DFT results

## chalcostibite CuSbS$_2$, -2.4% isotropic strain within the (001) plane
r2SCAN results
remark: without LO-TO splitting
ω$_{max}$(Γ): 353 1/cm
expt.: CuSbS2 (chalcostibite, Pnma): highest zone-centre phonon 335 cm⁻¹ (film, Raman)